| formula | space group | method | average volume per atom [Å³/atom] | experiment |
|---|---|---|---|---|
| Al1 Cu4 Zr1 | #216 | DFT-r2SCAN | 14 | - |
| Au1 K3 | #12 | r²SCAN+rVV10 | 46 | - |
| AgTaO3 | C2/m | DFT-r2SCAN | 14 | AgTaO3 (R3c): volume = 12.10 Å³/atom (diffraction) |
| Pt4Ga3Ge4 | R-3m | DFT-r2SCAN | 17 | - |
| TaMnGa6 | P4/mmm | DFT-r2SCAN | 15 | - |
| Os4AlSi3 | Im-3m | DFT-r2SCAN | 13 | - |
| Ba1 Ca1 Cs1 H3 S1 | #107 | DFT-r2SCAN | 25 | - |
| Hf3ZrO8 | P1 | DFT-r2SCAN | 11 | - |